| Crystal | Symmetry | Case | measured | Method | Remark | Result |
|---|---|---|---|---|---|---|
| AgAl4 | R-3m | -1.2% uniaxial strain along [1-100] | - | HISS | - | density of states within about 0.2 eV of the Fermi level 0.240 states/eV per atom; energy relative to the unstrained cell 1.331 meV/atom; uniaxial stress, positive in tension -1.777 GPa |
| TeSe2 | P21, no. 4 | - | - | rev-vdW-DF2 | - | volume 30 Å³/atom |
| CrRhNi6 | P4/mmm, no. 123 | - | - | r2SCAN meta-GGA | - | net moment 0.5 μB/atom |
| La6Co2Pt | P-31m | - | - | HSE06 hybrid DFT | - | theoretical band gap 0.0 eV |
| L21 MnFe2Si | - | -1.5% biaxial strain in the (001) plane | - | MS-B86bl | doubtful: the reference from which the result counts may be unsound | energy relative to the unstrained cell -8.755 meV/atom |
| C16H11ClO | P1, no. 1 | +2.25% uniaxial strain along [010] | unstrained C16H11ClO (P1): volume 10.22 Å³/atom (100 K, diffraction) | r²SCAN+rVV10 | - | volume 10 Å³/atom |
| Fe9CoPt2 | C2/m, no. 12 | - | - | EAM (force field) | - | shear modulus (Hill average) 87.55 GPa; Young's modulus (Hill average) 232.0 GPa; Poisson's ratio (Hill average) 0.325; longitudinal speed of sound in a polycrystal 5.431 km/s; transverse speed of sound in a polycrystal 2.767 km/s; elastic Debye temperature 408.7 K |
| Cu4Zn2SiGeSe4Te4 | Amm2 | - | - | MACE-MPA-0 (machine-learned potential) | - | energy of formation -0.3 eV/atom |